First-principles data

YAuBi in F-43m; r2SCAN+rVV10; calculated density 10.15 g/cm^3; cohesive energy (E_coh) 4.25 eV/atom; density of states at the Fermi level 0.631 per eV per atom
monoclinic lithium hafnate (Li2HfO3) in C2/c; r2SCAN; hole self-trapping energy 0.76 eV; single-particle level of the hole polaron measured from the VBM 2.34 eV
orthorhombic SrPdSb in Pnma; r2SCAN+rVV10; calculated density 7.14 g/cm^3; ΔE vs. competing phases 10 meV per atom; cohesive energy (E_coh) 4.05 eV/atom; density of states at the Fermi level 0.51 per eV per atom
rhombohedral Ir3Bi8 in R-3; a learned potential, which relaxed it where DFT didn't; volume V from ML-potential-only geometry optimization 26.28 A^3/atom; ML-potential formation energy at its own relaxed geometry 0.136 eV/atom; MLIP E_hull (MLIP-relaxed structure) 137 meV per atom
rhombohedral scandium(III) chloride (ScCl3) in R-3; optB86b-vdW; calculated density 2.47 g/cm^3; vs measured: density 2.4 g/cm³ (298 K)
doped Ga4AsP3 layer (d = 0.5 µm, N = 1·10¹⁵ cm⁻³); PBEsol; energy above the parent binary compounds 6.5 meV per atom
Si(111) terminated with 2/3 H and 1/3 I under −2% strain; PBEsol; grafting energy -0.268 eV per site
Na3ScBr6 in R-3; an optimally tuned hybrid with spin-orbit coupling; calculated band gap 6.64 eV
trigonal SrHg2F6 in P-3m1; r2SCAN; net magnetization 0.00 μB per atom
NiAs-type magnesium telluride in P63/mmc; the study of doping limits (r2SCAN+rVV10, against HSE06's band edges); p-type Fermi level limit above Ev -0.38 eV; n-type pinning energy below the CBM -0.55 eV
orthorhombic scandium trifluoride (ScF3) in Pnma; r2SCAN+rVV10; volume 10.5 A^3/atom; vs measured: ScF3 (Pm-3m): volume 16.15 Å³/atom (300 K, diffraction)
Hg incorporated in a layer of Ga21In15N36 400 nm thick with a dopant density of 1e17 per cm³; VASP (PBE+U); open-circuit voltage 1.50 V